[r²SCAN] MnSi (P2_1/c, No. 14): shear modulus μ = 87.6 GPa, modulus of elasticity in tension = 227 GPa, Poisson's ratio = 0.29, ρ_calc = 5.88 g cm⁻³, K = 182 GPa, A^U = 0.45 [measured: MnSi (P213): density = 5.88 g/cm³, bulk modulus = 167 GPa (X-ray diffraction in a diamond anvil cell)]